DFT results

The (10$\bar{1}$0) facet of trigonal CN$_2$Zr$_6$ (P$\bar{3}$1m) (d$_{slab}$ = 19.6 Å) was studied in SOGGA (remark: doubtful: it includes the strain energy of another functional's geometry), where its surface energy equals 2.16 J/m².
The (101) facet of tetragonal CuSc$_5$Zn$_4$ (P4/mmm) (d$_{slab}$ = 9.6 Å) was studied in GGA-PBEsol, where its work function equals 3.61 eV.
Within PBEsol+DMFT, Co2Pt2Ni3 (I4/mmm) is found to have a largest lasting moment of a d shell in the paramagnet of 1.502 μB, a largest instantaneous moment of a d shell of 1.843 μB and a mass enhancement of the quasiparticles of 3.859.
Within HSE, a neutral Ne$_\text{i}$ center in cubic BiK$_4$O$_{12}$Ta$_3$ (Im$\bar{3}$m) (40 atoms/cell) is found to have a calculated widest gap near the Fermi level of 2.246 eV and a calculated gap between filled and empty levels of 2.246 eV.
A sheet of Mo2Se3Te (P2/m) (1 layer) was studied in r²SCAN+D3(BJ), where its cleavage energy equals 0.44 J/m².
tetragonal Cu$_2$PrSn$_2$ (P4/nmm) was studied in PBEsol+SOC, where its magnetic moment equals 0.43 μB per atom.
orthorhombic HfP$_2$S$_6$ (Fdd2) was studied in r²SCAN, where its lattice constant a equals 8.007 Å, its lattice constant b equals 11.47 Å and its lattice constant c equals 21.72 Å.
orthorhombic AuCo$_4$Na$_3$O$_8$ (Imm2) was studied in GGA-PBEsol (remark: doubtful), where its hole mass (harmonic mean over directions) equals 4.243 m_e.
Within SG4, a neutral V$_\text{Mg}$ center in tetragonal Mg$_2$Rh (I4/mmm) (27-atom host supercell, Mg-rich regime) (remark: doubtful) is found to have a formation energy of 2.42 eV.
Within r²SCAN, tetragonal CrIr (P4/mmm) is found to have a calculated band gap of 0.00 eV.
A neutral V$_\text{Cs}$ center in cubic Cs$_2$H$_6$InNa (Fm$\bar{3}$m) (40 atoms/cell) was studied in rMS-RPBEl (remark: doubtful), where its net spin moment of the cell equals 0.241 μB and its largest spin moment on one atom equals 0.005 μB.
Within PET-OMat-S (machine-learned potential), hexagonal Al$_2$AsInP$_2$ (P6$_3$mc) is found to have an elastic constant C44 of 31.32 GPa, a Poisson's ratio (Hill average) of 0.279, a Vickers hardness (empirical estimate) of 5.297 GPa, a longitudinal speed of sound in a polycrystal of 5.633 km/s, a transverse speed of sound in a polycrystal of 3.120 km/s and an elastic Debye temperature of 361.4 K.
A neutral C$_\text{i}$ center in orthorhombic Ag$_3$Ba$_4$Cu (Pmm2) (32 atoms/cell) was studied in GGA-PBEsol, where its density of states within about 0.4 eV of the Fermi level equals 0.705 states/eV per atom.
hexagonal Fe$_3$Pt (P6$_3$/mmc) was studied in GGA-PBEsol, where its volume equals 12.4 Å³ per atom. Experiment gives Fe3Pt (Pm-3m) a volume of 14.49 Å³/atom (diffraction).
A neutral Sb$_\text{Bi}$ center in monoclinic BiSbSrZn (C2/m) (32-atom cell, μ$_i$ = μ$_i$(pure element)) was studied in r²SCAN+SOC (remark: doubtful: it includes the strain energy of another functional's geometry), where its formation energy equals -0.18 eV.
A Pb$_\text{Sr}$ center in perovskite HfS$_3$Sr (Pnma) (1 in every 8 substituted) was studied in GGA-PBEsol, where its substitution energy equals 3.60 eV.